Calculated properties

crystal; symmetry; case; functional; theoretical electronic band gap [eV]; experiment
2H-gallium phosphide; -; -; HSE; 2.2; GaP (P63mc): band gap = 2.19 eV (nanostructure, film, 10 K, photoluminescence excitation)
Pt8Ni2ZnHg; I4/mmm, No. 139; -; GAM; 0.0; -
NiGe3Se2Te2; Cm, No. 8; at the lattice parameters of SnGe3Se2Te2; LDA; 0.0; -
LaCuTe; P-6m2, No. 187; at the lattice parameters of LaPdTe; SG4; 0.0; -
Sr2ScRuO6; Fm-3m; on the lattice of Ba2ScRuO6; HSE; 1.9; -
Nb2Ru; I4/mcm; on the lattice of Nb2Fe; OFR2; 0.0; -
TaNbNi; Ima2; -; HSE; 0.0; -
tetragonal TmAgTe2; -; -; r²SCAN; 0.0; -